Computed values

crystal  space group  case  method  result  lab value
A15 Nb3Al  Pm-3n  -1% biaxial strain in the (110) plane  DFT-r2SCAN  density ρ 7.341 g/cc; mean nearest-neighbor separation 2.650 Å; smallest first-neighbour distance of niobium 2.564 Å; maximum first-shell bond length around niobium 3.251 Å; ε⊥ (normal to the (110) plane) 1.521 %  unstrained Nb3Al (A15, Pm-3n): density 7.3 g/cm³
Ba3AlAs3  Cmce  +4.5% biaxial strain in the (001) plane  DFT-PBE  effective mass of electrons 0.62 m₀  -
ordered PdSe0.75S1.25  R3  under biaxial strain of -0.8% in the (0001) plane  PET-OMAD-S (machine-learned potential)  total energy per atom referenced to zero strain 0.814 meV/atom; average in-plane stress (σxx + σyy)/2 (tensile > 0) -0.943 GPa  -
3R-WS2  R3m  under biaxial strain of -0.75% in the (0001) plane  PBE+D3(BJ)  V/N 17 Å³ per atom  unstrained WS2 (R3m): volume 17.74 Å³/atom (diffraction)